First-principles data

hexagonal Hf3Sb in P63/mmc | GGA-PBE (remark: without LO-TO splitting) | maximum zone-center phonon frequency (no LO-TO splitting): 151 cm^-1
rhombohedral PbCdTe2 in R-3m, (11-20) facet, 8.8 Å thick film | HSE06 hybrid DFT | electron affinity χ: 3.92 eV
tetragonal TiHfCN in P4/mmm, (110) facet, 8.9 Å thick film | GGA-PBEsol | DOS within ~0.2 eV of EF: 0.242 states/eV per atom
tetragonal Fe2RhCo in P4/mmm, (110) facet, 4.1 Å thick film | PW91 (remark: doubtful: it includes the strain energy of another functional's geometry) | surface energy σ: 2.23 J/m^2
tetragonal BiFeO2S in P4mm, neutral interstitial F (F_i), supercell of 30 atoms | GGA-PBE | maximum host-atom displacement: 1.224 angstrom
monoclinic Sn2SSe in P21/m, nanosheet, 2 monolayers | DFT-LDA | cleavage energy Ecl: 0.44 J/m^2
rhombohedral FeNiHfTiO6 in R3 | CHGNet 0.3.0 (machine-learned potential) | Hill shear modulus: 40.85 GPa | E_VRH: 110.8 GPa | elastic constant C11: 215.6 GPa | elastic constant C12: 128.5 GPa | elastic constant C13: 88.16 GPa | elastic constant C33: 154.6 GPa
rhombohedral Ga2AlInO6 in R3 | HSE06 hybrid DFT (remark: doubtful: it includes the strain energy of another functional's geometry) | mixing energy relative to GaAlO3 and GaInO3 in the R-3 structure: 29.84 meV per atom
YNb6Sn6 in P6/mmm | PET-OMAD-S (machine-learned potential) | V/N: 20.8 Å³/atom [measured: volume 20.92 Å³/atom (293 K, diffraction)]
A15 Nb3Sb | r2SCAN meta-GGA | Poisson's ratio (Hill): 0.294 | speed of sound (longitudinal, polycrystalline): 5.716 km s⁻¹ | polycrystalline transverse sound velocity: 3.086 km s⁻¹ | θD from the mean sound velocity: 388.4 K [measured: Debye temperature 345 K (by calorimetry)]
monoclinic In2Ga3As5 in C2, (100) facet, 9.2 Å thick film | GGA-PBEsol | surface energy σ: 0.80 J/m^2
trigonal SnGeSi in P3m1, substitutional Bi on the Ge site (BiGe) (next to 3 Ge and 1 Sn), 1 of 8 replaced | PET-OMat-S (machine-learned potential) | energy of substitution: 0.60 eV
ZrMoSe2Te2 in P3m1 | GGA-PBE | DOS within ~0.4 eV of EF: 0.446 states/eV per atom
trigonal NbVC in P3m1 | GGA-PBEsol (remark: doubtful: the average over energy may be far from the value at the Fermi level itself, and can even change the other way) | DOS within ~0.4 eV of EF: 0.626 states/eV per atom
monoclinic Ga6P3Sb2As in C2 | GGA-PBE | V/N: 24.1 Å³/atom
hexagonal CoAg in P63/mmc | PET-OMat-S (machine-learned potential) | Hill shear modulus: 44.13 GPa | E_VRH: 118.6 GPa | elastic constant C11: 208.1 GPa | elastic constant C12: 121.6 GPa | elastic constant C13: 72.32 GPa | elastic constant C33: 198.3 GPa
rock salt ZnO, (001) facet, 10.8 Å thick film | PBE+D3(BJ) (remark: doubtful: it includes the strain energy of another functional's geometry) | surface energy σ: 1.00 J/m^2
In3Ga3S3Te2Se, nanosheet | PET-OMAD-S (machine-learned potential) | average in-plane Young's modulus Y2D: 54.23 N/m
monoclinic VSnSe4 in P2/m, nanosheet, layer count 1 | PBE+D3(BJ) | cleavage energy Ecl: 0.48 J/m^2
trigonal In5AlN6 in P31m | GGA-PBEsol | cell parameter a: 5.996 angstrom | unit-cell parameter c: 5.593 angstrom | ρ: 6.532 g/cm^3 | average nearest-neighbor distance: 2.043 angstrom | minimum atomic pair distance r_min: 1.894 angstrom
trigonal MnP2O6 in P-31m, neutral vacant O site (VO), supercell of 27 atoms | GGA-PBEsol | total spin magnetic moment of the cell: 15 Bohr magnetons | largest local spin magnetic moment μ_spin: 4.415 Bohr magnetons
orthorhombic RuB2 | r2SCAN meta-GGA | cell parameter a: 2.871 angstrom | lattice parameter b: 4.646 angstrom | unit-cell parameter c: 4.039 angstrom [measured: a = 2.865 Å (neutron powder diffraction, on the paper's own axes)]
monoclinic PdPtTe4 in C2/m | GGA-PBE | enthalpy of formation: -0.36 eV/atom
B20 PtAl in P213, neutral Al-on-Pt antisite, 32-atom cell, Pt-rich | r2SCAN meta-GGA (remark: doubtful: it includes the strain energy of another functional's geometry) | defect formation enthalpy ΔHf: 4.13 eV
trigonal SiC2 in P-3m1, (11-20) facet, 7.3 Å thick film | GGA-PBEsol | surface energy σ: 1.94 J/m^2
monoclinic SnSi3 in C2/m | GGA-PBEsol (remark: doubtful: the gap is so narrow that the bands may be crossed or inverted) | calculated energy gap: 0.10 eV
fcc Sn, (110) facet, 8.5 Å thick film | r2SCAN meta-GGA | surface energy σ: 0.31 J/m^2 [measured: Sn (phase not stated): mean surface energy 0.685 J/m² (at high temperature, zero creep)]
gamma-AlH3 | r2SCAN meta-GGA (remark: doubtful: it includes the strain energy of another functional's geometry) | enthalpy of formation: -0.06 eV/atom [measured: formation enthalpy -7.1 kJ/mol (powder, DSC)]
hexagonal MgMn6Sn6 in P6/mmm | WC | DOS within ~0.4 eV of EF: 0.730 states/eV per atom | electron spin polarization in an energy window around EF: -17.32 % | largest local spin magnetic moment μ_spin: 2.693 Bohr magnetons [measured: ordered moment 2.32 μB (powder, for Mn, 2 K, neutron diffraction)]
orthorhombic TaWMoP3 in Amm2, (010) facet, 8.1 Å thick film | r2SCAN meta-GGA | electron work function: 4.47 eV
AlB2P3 in P3m1, (11-20) surface, 5.1 Å film | PET-OMat-S (machine-learned potential) | surface energy σ: 1.00 J/m^2
hexagonal MoN in P63/mmc, (10-10) facet, 7.4 Å thick film | GGA-PBE | DOS within ~0.2 eV of EF: 0.620 states/eV per atom